DFT results

r2SCAN gives rhombohedral CoFeGe2 (R-3m) a crystal density of 7.04 g/cm^3, an E_hull (compound itself excluded from the hull) of 25 meV/atom, a cohesive energy Ec of 4.38 eV/atom and a total density of states (TDOS) at EF of 0.18 per eV per atom.
r2SCAN+DMFT at 600 K, paramagnetic predicts that CrNb11O12 (I4/mmm) (double counting: following, bands: r2scan, kelvin: 600) has a DMFT gap in the paramagnetic phase of 0.0 eV, a DMFT persistent local moment of 2.00 μ_B and a DMFT instantaneous local magnetic moment of 2.5 μ_B.
r2SCAN predicts that the (01-12) surface of TiMo4Mn3 (R-3m) has a surface energy per unit area of 2.53 J/m2.
r2SCAN gives orthorhombic GeOsRe3Tc5 (Amm2) a net spin moment of 0.00 μB/atom.
a fit to the RPA's screening (on r2SCAN's bands) gives orthorhombic barium zirconium selenide (Pnma) a range-separation parameter of 1.21 Å⁻¹.
When S3TaTl (Pnma) is measured, the band gap is 0.78 eV (chain structure of edge-sharing double octahedra, powder, optical measurement). r2SCAN+rVV10 predicts that orthorhombic S3TaTl (Pnma) has a theoretical smallest direct gap of 0.57 eV.
r2SCAN gives the (10-11) facet of trigonal Cs2K6P3Rb (P-3m1) (remark: perhaps lowered by a distortion) a surface energy per unit area of 0.19 J/m2.
r2SCAN+rVV10 predicts that monoclinic Bi5Ge2 (P21/m) has a V/N of 32.5 Å3/atom.